compound & symmetry & case & functional & result & lab value \\
\hline
cubic GeTe & F-43m & - & DFT-PBEsol & ρ 4.563 g cm⁻³; mean nearest-neighbour distance 2.871 Å; unit-cell parameter a 6.630 Å; closest interatomic contact involving germanium 2.871 Å & GeTe (R3m): density 6.2 g/cm³ \\
CuPt-ordered InGaSb2 & R3m & - & DFT-PBE & atomic volume 33.3 Å^3/atom & - \\
CoNiCu & C2 & -3% biaxial strain in the (010) plane & MACE-MPA-0 (machine-learned potential) & strain energy per atom 22.88 meV atom⁻¹; half-trace of the in-plane stress tensor (compression negative) -11.12 GPa & - \\
zinc blende ZnS & - & biaxial ε_∥ = -1.2%, (001) plane & DFT-PBE & lowest optical phonon frequency at Γ (imaginary shown as negative) 265.6 1/cm; ε_∞ (isotropic average) 5.919; n_∞ (orientational average) 2.433; optical birefringence (extraordinary minus ordinary) 0.021 & unstrained ZnS (F-43m): electronic permittivity 5.13; unstrained ZnS (wurtzite, P63mc): size of the birefringence 0.004 (single crystal, at 1400 nm); unstrained ZnS (zincblende, F-43m): refractive index 2.3 \\